Calculated properties

MACE-MPA-0 (machine-learned potential) run on hexagonal WP (#187), neutral antisite phosphorus on the tungsten sublattice, 36-atom simulation cell, W-rich chemical potentials finished: defect formation energy = 2.7 eV
rSCAN run on orthorhombic PtGe2 (#58), (010) surface, 6.3 Å slab finished: density of states within about 0.2 eV of the Fermi level = 0.470 states/eV per atom
r2SCAN run on GeSi3 (R3m), neutral Ge interstitial, under +1% of biaxial strain in the (0001) plane ({111} on the underlying cubic axes), 52-atom cell, Si-rich (remark: doubtful: it includes the strain energy of another functional's geometry) finished: defect formation energy = 4.3 eV
r2SCAN run on tetragonal SrZrO3 (I4/mcm) finished: static permittivity = 45; vs experiment: SrZrO3 (Pnma): static permittivity 38 (ceramic, 293 K)
PBEsol run on hexagonal CuCo (#187), (11-20) surface, 3.7 Å slab finished: work function = 4.6 eV
PBE run on monoclinic PbSiGe2 (#8) finished: density of states within about 0.4 eV of the Fermi level = 0.139 states/eV per atom, highest zone-centre vibration of the computed cell = 360.6 cm⁻¹
PBE run on monoclinic PbSO3 (#11) finished: theoretical band gap = 3.2 eV
PBE run on tetragonal Ti2SrBaO6 (#99), neutral barium vacancy defect, periodic cell with 40 atoms finished: mean outward shift of the defect site's first shell of neighbours = 0.046 Å, largest shift of a host atom = 0.073 Å
r2SCAN run on diamond-cubic Ge finished: volume = 23 Å³/atom; vs experiment: volume 22.63 Å³/atom (298 K, diffraction)
PBEsol run on rhombohedral Ag7CuO4 (#166) finished: lattice constant a = 6.918 Å, lattice constant c = 14.40 Å
RPBE run on baddeleyite-type HfO2, (001) surface, 5.2 Å slab finished: ionization energy = 6.8 eV
PET-OMAD-S (machine-learned potential) run on Si2GeSn (R3m), (11-20) surface, 8.2 Å film, hydrogen-capped finished: surface energy relative to the bulk and H2 molecules = 0.198 J/m²
PBE run on trigonal Zn2MgO3 (#156), (11-20) surface, 4.9 Å slab finished: ionization energy = 5.7 eV
revPBE run on cubic Hg4Se3S (#215) finished: volume = 31 Å³/atom
BLYP run on B2 TiRu (#221), (110) surface, 6.5 Å slab (remark: doubtful: it includes the strain energy of another functional's geometry) finished: surface energy = 1.9 J/m2
HSE06@PBE run on triclinic H5As3O10 (#2) finished: theoretical widest gap near the Fermi level = 5.454 eV, theoretical gap between filled and empty levels = 5.454 eV